DFT results

| Compound | Space group | System | Theory | Remark | Cell volume per atom [Å³/atom] | experiment |
|---|---|---|---|---|---|---|
| CePtSi | P6$_{3}$/mmc, hexagonal | - | SCAN0 | - | 20 | - |
| NiPtPdSi$_{3}$ | P4mm, tetragonal | 20 GPa | r²SCAN | - | 12 | - |
| IrNi | Pm-3m | - | GGA-PBEsol | - | 12 | - |
| Na$_{4}$HgP$_{2}$ | R-3m, rhombohedral | under uniaxial strain of -0.75% in the [0001] direction | r²SCAN | - | 26 | unstrained Na4HgP2 (R-3m): volume 26.32 Å³/atom (diffraction) |
| Ca$_{6}$Mg$_{2}$CN | P4/mmm, tetragonal | 0.5 GPa | optPBE-vdW | - | 26 | - |
| MgHg$_{3}$S$_{2}$Se$_{2}$ | R3m, rhombohedral | ε$_{biax}$ = +1% in the (0001) plane | MACE-MPA-0 (machine-learned potential) | - | 28 | - |
| YIn$_{3}$AlN$_{5}$ | R3m, rhombohedral | - | HISS | - | 15 | - |
| YNiZn$_{4}$ | F-43m, cubic | - | WC | - | 15 | - |
| Pb$_{5}$SnS$_{5}$Se | Pm, monoclinic | - | GGA-PBEsol | - | 26 | - |
| aluminium diboride | P6/mmm, hexagonal | under uniaxial strain of +1% in the [1-100] direction | GGA-PBEsol | - | 9 | - |
| Zr$_{2}$O | P4$_{2}$/mnm, tetragonal | - | GGA-PBEsol | - | 16 | - |
| hcp elemental iron | P6$_{3}$/mmc, hexagonal | under uniaxial strain of +1% in the [1-100] direction | r2SCAN+rVV10 | - | 10 | unstrained Fe (Im-3m): volume 11.78 Å³/atom (diffraction) |
| Mg$_{2}$Pt$_{4}$B | Cmmm, orthorhombic | ε$_{biax}$ = -1% in the (001) plane | GGA-PBEsol | - | 15 | - |
| SrPd$_{2}$In | R-3m, rhombohedral | - | SevenNet-l3i5 (machine-learned potential) | - | 24 | - |
| BaNiGe2 | Cmcm | - | HISS | - | 21 | - |
| Ta$_{3}$Cr$_{5}$ | Cmmm, orthorhombic | under uniaxial strain of -1.5% in the [010] direction | PET-OMAD-S (machine-learned potential) | - | 14 | - |
| BaCa$_{2}$NP | P4/mmm, tetragonal | - | SevenNet-l3i5 (machine-learned potential) | - | 25 | - |
| Ca$_{2}$PdAu$_{3}$Al$_{2}$ | P3m1, trigonal | - | HSE | - | 21 | - |
| Ti$_{3}$SnO$_{8}$ | P2, monoclinic | under uniaxial strain of +0.75% in the [100] direction | PET-OMat-S (machine-learned potential) | - | 11 | - |
| PtSn4-type IrSn$_{4}$ | - | ε$_{biax}$ = -2.4% in the (010) plane | CHGNet 0.3.0 (machine-learned potential) | - | 24 | unstrained IrSn4 (I41/acd): volume 22.66 Å³/atom (diffraction) |
| TiW$_{4}$ | I4/m, tetragonal | - | r²SCAN | - | 16 | - |
| Ca$_{2}$VO$_{4}$ | I-42d, tetragonal | ferromagnetic order | SCAN+rVV10 | - | 15 | - |
| Ba$_{4}$Hg$_{2}$AsP$_{3}$ | P1, triclinic | Cm-type order, 31% pairs of dissimilar atoms | GGA-PBEsol | doubtful: it relaxed to a cell whose proportions differ from the given one's by over 8% | 30 | - |
| RhPdAs | P-62m, hexagonal | under uniaxial strain of +1% in the [0001] direction | r²SCAN | - | 15 | - |